{"compound": "Ce2CuRuSi2", "space_group": "P-4m2", "system": "+1.5% biaxial strain in the (001) plane", "method": "SevenNet-l3i5 (machine-learned potential)", "V/N [Å³ per atom]": 19}
{"compound": "Mg2CdCu4O7", "space_group": "R3m", "method": "MACE-MPA-0 (machine-learned potential)", "K0 [GPa]": 116}
{"compound": "Bi2O2Se", "space_group": "I4/mmm", "system": "+1.5% shear strain between [001] and [100]", "method": "r²SCAN", "electron effective mass [m_0]": 0.19, "observed": "unstrained Bi2O2Se (I4/mmm): electron mass = 0.37 m_e (along c)"}
{"compound": "Zr2TiS2Se4", "space_group": "P3m1", "method": "rVV10", "density of states within about 0.2 eV of the Fermi energy [states/eV per atom]": 0.169}
{"compound": "C20H17ClN2O4", "space_group": "P1", "system": "at 2 GPa", "method": "HSE06+D3", "calculated VBM–CBM gap [eV]": 4.2}
{"compound": "C2H6N10S2", "space_group": "P-1", "method": "rVV10", "min. optical phonon freq. at Γ (imag. as negative) [cm-1]": 92.98}
{"compound": "HfAuZn4", "space_group": "P6/mmm", "system": "-0.8% uniaxial strain along [0001]", "method": "HSE", "calculated VBM–CBM gap [eV]": 0.0}
{"compound": "Cu3PSe4", "space_group": "I-42m", "method": "PET-OMAD-S (machine-learned potential)", "remark": "without LO-TO splitting", "highest optical phonon frequency at Γ [cm-1]": 352}
{"compound": "NaLiRaSnSe4", "space_group": "I-4", "method": "HSE", "calculated VBM–CBM gap [eV]": 3.0}
{"compound": "C7H8N4Te", "space_group": "P2_1", "system": "-1% biaxial strain in the (010) plane", "method": "mBEEF", "remark": "doubtful", "electron effective mass [m_0]": 5.40}
{"compound": "Ba3RuSb2O6", "space_group": "P-3m1", "method": "r²SCAN", "density of states within about 0.4 eV of the Fermi energy [states/eV per atom]": 0.305}
{"compound": "Sr6IrO", "space_group": "P-31m", "system": "+1.6% uniaxial strain along [0001]", "method": "GGA-PBEsol", "density of states within about 0.2 eV of the Fermi energy [states/eV per atom]": 0.664, "energy difference ΔE with respect to the unstrained lattice [meV/atom]": 1.775, "uniaxial stress (+ tensile, − compressive) [GPa]": 0.914}